DFT results

SnO2 (P6222) by DFT-LDA -> computed energy gap 2.15 eV [experimental value: SnO2 (tetragonal, P42/mnm): band gap = 3.54 eV (300 K)]
rock-salt cadmium(II) telluride (Fm-3m) by DFT (PBE) -> DOS near EF (about ±0.2 eV) 0.440 states/eV per atom, mean Fermi velocity ⟨vF⟩ 5.398 10⁵ m/s
HfGeSi4N8 (Pm) by GFN1-xTB (tight binding) -> minimum optical phonon frequency ω_min at the Γ point (imaginary modes negative) 53.20 1/cm
TiFeO3 (R3c) by PW91 -> net magnetic moment μ 0.80 μ_B/atom
disilicon dinitride oxide (Si2N2O) (Cmc21) by GW (G0W0 from PBE) -> computed energy gap 6.98 eV
SrBa2F6 (P-3m1), +2.25% shear strain between [0001] and [11-20] by optB88-vdW (remark: doubtful) -> hole effective mass (harmonic mean over directions) 4.913 mₑ
hcp copper, under biaxial strain of +2.4% in the (11-20) plane, other dimensions fixed by DFT (PBE) (remark: without LO-TO splitting) -> highest Γ-point phonon frequency 239 1/cm
Mg4STe3 (P-4m2) by DFT (PBE) -> isotropic shear modulus μ (Hill approximation) 13.58 GPa, polycrystalline Young's modulus (Hill) 36.42 GPa, elastic stiffness c11 61.83 GPa, elastic stiffness c12 23.00 GPa, elastic stiffness c13 32.72 GPa
In3GaN4 (Cm) by PET-OMat-S (machine-learned potential) (remark: without LO-TO splitting) -> highest Γ-point phonon frequency 589 1/cm
γ-tritin tetranitride by DFT (PBE) -> computed Eg^dir 0.488 eV [experimental value: band gap = 1.6 eV (γ, spinel, direct, approximate)]
Sn2SiGeS4Se4 (C2) by PET-OMAD-S (machine-learned potential) -> average volume per atom 26.7 Å³/atom
ordered Sb2S1.5Te1.5 (C2/m), -2% isotropic strain within the (001) plane by r²SCAN+D3(BJ) -> strain energy 4.731 meV per atom, mean in-plane stress σ∥ (positive = tensile) -1.339 GPa
scandium orthoaluminate (ScAlO3) (C2/m) by r2SCAN meta-GGA -> computed Eg^dir 5.058 eV
Cu2CoGa (Fm-3m) by PET-OMat-S (machine-learned potential) -> average volume per atom 12.1 Å³/atom
HfTiMo2Si4 (Pm) by PET-OMat-S (machine-learned potential) -> bulk modulus 171 GPa
Hf3Nb3C4 (P3m1), at 5 gigapascals by DFT (PBEsol) -> average volume per atom 13.6 Å³/atom
β-carborundum, -2% isotropic strain within the (111) plane by DFT-LDA -> computed Eg^dir 4.372 eV [experimental value: unstrained SiC (3C, F-43m): smallest direct gap = 5.8 eV (X5v-X1c critical point transition, assigned with band calculation, reflectivity)]
PbCaSn2O6 (P4/mmm) by MACE-MPA-0 (machine-learned potential) (remark: without LO-TO splitting) -> highest Γ-point phonon frequency 752 1/cm
gallium monoselenide (GaSe), 2D sheet, lattice parameters set to GaS values by PET-OMat-S+D3(BJ) (machine-learned potential) -> minimum optical phonon frequency ω_min at the Γ point (imaginary modes negative) 51.12 1/cm
ordered Hf0.5Zr0.5O2, 2D sheet by DFT (PBEsol) -> nearest-neighbor distance averaged over all atoms 2.091 Å, thickness t measured between outermost atomic centres 1.923 Å, lattice parameter a 3.230 Å, unit-cell edge length b 5.595 Å, ⟨dNN⟩ (O site, 3-fold coordination) 2.098 Å
ordered InSe0.5S0.5 (P-3m1), P3m1 atomic arrangement with 0% mixed pairs by PBE+D3(BJ) -> volumetric mass density 5.071 g cm⁻³, nearest-neighbor distance averaged over all atoms 2.597 Å
yttrium(III) fluoride (YF3) (Pnma), +1.5% isotropic strain within the (001) plane by PET-OMAD-S (machine-learned potential) (remark: doubtful: it relaxed to a cell whose proportions differ from the given one's by over 8%) -> average volume per atom 11.9 Å³/atom [experimental value: unstrained YF3 (Pnma): volume = 11.96 Å³/atom (diffraction)]
Au2PbP2 (Cmcm), +1.5% biaxial strain in the (001) plane by DFT (PBEsol) -> maximum distance from Pb to its first-shell neighbors 3.302 Å, strain component in the direction normal to (001) -0.822 %
Sc2AlN3 (Immm) by MACE-MPA-0 (machine-learned potential) (remark: without LO-TO splitting) -> highest Γ-point phonon frequency 602 1/cm
gamma′-tetracobalt nitride, ferromagnetic order by vdW-DF-cx -> DOS near EF (about ±0.4 eV) 1.260 states/eV per atom, DOS spin polarization near EF -70.13 %, highest spin moment of any atom 1.864 μ_B [experimental value: Co4N (Pm-3m): ordered moment = 1.48 μB (film, for Co, 300 K, XMCD)]
CoNiB (Fmmm) by DFT-LDA -> DOS near EF (about ±0.2 eV) 0.822 states/eV per atom, DOS spin polarization near EF -2.19 %, highest spin moment of any atom 0.350 μ_B
Pt2Si3 (P63/mmc), -0.75% isotropic strain within the (0001) plane by DFT (PBE) -> strain component in the direction normal to (0001) 0.448 %
Dy2Co5Al12 (R-3m) by DFT (PBE) -> enthalpy of formation -0.41 eV per atom
PtNiTe2 (P-3m1) by DFT-LDA (remark: doubtful: it includes the strain energy of another functional's geometry) -> enthalpy of formation -0.21 eV per atom
Zr6NiTe2 (P-62m), -2.4% isotropic strain within the (10-10) plane by SevenNet-l3i5 (machine-learned potential) -> strain energy 9.973 meV per atom, mean in-plane stress σ∥ (positive = tensile) -3.218 GPa
pyrophanite (manganese metatitanate) (R-3) by HSE06 hybrid DFT -> computed energy gap 3.30 eV
ordered Cd0.25Zn0.75O (Amm2), +3% isotropic strain within the (001) plane by SevenNet-l3i5+D3(BJ) (machine-learned potential) -> average volume per atom 13.3 Å³/atom